Computed values

With HSE06@PBE, we obtain for the cesium platinum carbide Cs2PtC2 (space group No. 164) a calculated lowest direct bandgap of 2.099 eV.
Calculations on TiSnSe4 (space group P21/m) with r2SCAN+rVV10 yield a calculated lowest direct bandgap of 0.465 eV.
With PBEsol, we obtain for NaMgF3 (space group Pnma) a calculated lowest direct bandgap of 6.819 eV.
With HSE03, we obtain for the (100) surface plane of sodium bismuth sulfide (space group No. 43) (8.1 Å film) a calculated lowest direct bandgap of 2.441 eV. Experiment gives NaBiS2 (alloy, Fm-3m) a band gap of 1.4 eV (nanostructure, optical absorption).
Calculations on the (010) surface plane of BaSbBr (space group No. 43) (12.8 Å film) with PW91 (remark: doubtful: the gap is so narrow that the bands may be crossed or inverted) yield a calculated lowest direct bandgap of 0.161 eV.
Calculations on the lanthanum scandium telluride LaScTe3 (space group No. 156) with HSE06 yield a calculated lowest direct bandgap of 1.814 eV.
Calculations on the (010) surface of Ga3AlP2As2 (space group Cm) (7.9 Å film) with HSE06@PBE yield a calculated lowest direct bandgap of 2.261 eV.
With r²SCAN, we obtain for In2AlAs2Sb (space group No. 44) a calculated lowest direct bandgap of 0.452 eV.
Calculations on a two-dimensional crystal of 2H-tungsten ditelluride (space group No. 194) (3 layers) with rSCAN yield a calculated lowest direct bandgap of 1.143 eV.
With WC, we obtain for the (10-10) surface of Ge3Si (space group P63mc) (13.6 Å film, hydrogen-capped) a calculated lowest direct bandgap of 0.701 eV.
Calculations on InGa3Se4 (space group Cm) with LDA yield a calculated lowest direct bandgap of 0.494 eV.
With HSE06+D3(BJ), we obtain for a sheet of CdI2-type MgI2 (space group P-3m1) (3 layers) a calculated lowest direct bandgap of 4.902 eV.
With r²SCAN, we obtain for the (001) surface plane of rutile titanium dioxide (11.7 Å film) a calculated lowest direct bandgap of 2.782 eV. Experiment gives bulk TiO2 (rutile, P42/mnm) a smallest direct gap of 3.2 eV.
With PBE, we obtain for the (100) surface of Mg3H2Cl4 (space group I4/mmm) (14.6 Å film) a calculated lowest direct bandgap of 4.033 eV.
With PBE, we obtain for lithium cobalt oxide (space group No. 186) (remark: doubtful) a calculated lowest direct bandgap of 1.065 eV.
With HSE06@PBE, we obtain for a two-dimensional crystal of ordered W0.5Mo0.5Te2 (space group No. 59) (4 layers) a calculated lowest direct bandgap of 1.365 eV.
With PBEsol+D3, we obtain for the (001) surface plane of sodium hexafluoroarsenate (space group No. 225) (4.0 Å film) a calculated lowest direct bandgap of 4.918 eV.
With HSE06@PBE, we obtain for a two-dimensional crystal of HfSSe (space group No. 156) (5 layers) (remark: doubtful: the k-mesh, or the interpolation on it, may be too coarse) a calculated lowest direct bandgap of 2.430 eV.
Calculations on the (001) surface plane of rocksalt lead selenide (6.2 Å film) with rSCAN yield a calculated lowest direct bandgap of 1.641 eV. Experimentally, bulk PbSe (rocksalt, Fm-3m) has a smallest direct gap of 0.29 eV (300 K, direct).
Calculations on the (11-20) surface plane of ordered In0.8Ga0.2P (space group No. 160) (4.1 Å film) with PBEsol yield a calculated lowest direct bandgap of 1.959 eV. In the lab, bulk In0.8Ga0.2P (alloy, F-43m) shows a band gap of 1.54 eV (single crystal, 300 K, direct, absorption).
With HSE06@PBE, we obtain for the (100) surface plane of trirutile-type magnesium tantalate (9.5 Å film) a calculated lowest direct bandgap of 5.230 eV. As measured, MgTa2O6 (P42/mnm) has an optical gap of 4.28 eV (at an unstated temperature, from the absorption edge in transmission, on a single crystal).
Calculations on the (100) surface of SrSbBr (space group Fdd2) (3.7 Å film) with PBE0@PBE (remark: doubtful: the cells may differ in a second way, such as a distortion that only some of them made, so their differences needn't come from the stated change) yield a calculated lowest direct bandgap of 2.945 eV.
With r²SCAN, we obtain for the (11-20) surface plane of CdMgSSe (space group No. 160) (8.3 Å film) a calculated lowest direct bandgap of 2.654 eV.
Calculations on a sheet of W2SSe3 (space group C2/m) (2 layers) with HSE06@PBE yield a calculated lowest direct bandgap of 1.982 eV.